Simulation summary

Sr2TiPbO6 (C2/m) by HISS -> Debye characteristic temperature from elastic data 465.2 K
Cs2PuCl6 (P-3m1, No. 164), +2.4% biaxial strain parallel to (11-20) by SCAN+rVV10 -> magnetic moment 0.4 μ_B/atom
Sn2TeSe5S (Cm) by HSE06+D3(BJ) -> effective mass of electrons 0.35 mₑ
Li2AgPSe3S (Cm) by SevenNet-0 (machine-learned potential) (remark: doubtful: it relaxed to a cell whose proportions differ from the given one's by over 8%) -> Voigt–Reuss–Hill shear modulus 5.10 GPa, VRH Young's modulus 14.04 GPa, maximum zone-centre vibrational frequency of the computational cell 492.3 cm^-1, mixing energy relative to Li2AgPS4 and Li2AgPSe4 in the I-42m structure -1.961 meV/atom, Poisson's ratio (Hill) 0.377, longitudinal acoustic velocity (polycrystalline average) 2.631 km s⁻¹
tetragonal CHN (I4mm, No. 107), at a pressure of 6 GPa by PET-OMAD-S+D3(BJ) (machine-learned potential) -> minimum optical phonon frequency ω_min at the Γ point (imaginary modes negative) 314.3 cm^-1
TiMo5 (C2/m, No. 12) by SOGGA11 -> near-Fermi-level density of states (DOS, window half-width ≈ 0.2 eV) 0.568 states/eV per atom
PdTe5 (P2/m, No. 10), [100], [010] shear strain component = +1.8% by HSE06 (remark: without LO-TO splitting) -> top zone-centre optical mode 189 cm^-1
Al5AsSb4 (I-4, No. 82) by mBJ -> effective mass of electrons 0.33 mₑ
Sc4InN5 (Immm, No. 71) by r²SCANh -> calculated lowest direct band-gap energy E_dir 1.840 eV
LaMoNAs (P4/nmm, No. 129) by PET-OMat-S (machine-learned potential) -> heat of formation -0.7 eV atom⁻¹
C49 ZrSi2, -3% biaxial strain parallel to (001) by HSE06 -> average volume per atom 16 Å3/atom; vs expt.: unstrained ZrSi2 (Cmcm): volume 16.71 Å³/atom (diffraction)
Zr6MoSn (Pm-3) by PET-MAD-S 1.6 (machine-learned potential) (remark: without LO-TO splitting) -> top zone-centre optical mode 209 cm^-1